1. L12 trititanium aluminide: r2SCAN meta-GGA shear modulus 68 GPa, Young's modulus 169 GPa [experimental value: Ti3Al (P63/mmc): shear modulus = 59 GPa, Young's modulus = 151 GPa]
2. Hf₃Nb₂AlSn₃ in #193: r2SCAN meta-GGA shear modulus 86 GPa, Young's modulus 212 GPa
3. Ta₄CN in #164: r2SCAN meta-GGA shear modulus 136 GPa, Young's modulus 351 GPa
4. Zn₄Sb₂O₉ in #165: r2SCAN meta-GGA shear modulus 62 GPa, Young's modulus 165 GPa
5. BeGa₂SnP₄ in #121: r2SCAN meta-GGA shear modulus 56 GPa, Young's modulus 138 GPa
6. NdPtAl₃ in #107: DFT (PBEsol) shear modulus 47 GPa, Young's modulus 123 GPa
7. PbY₂SnTa₂O₁₂ in #13: r2SCAN meta-GGA shear modulus 64 GPa, Young's modulus 165 GPa
8. Sr₃Ta₄O₁₂ in #204: r2SCAN meta-GGA shear modulus 111 GPa, Young's modulus 280 GPa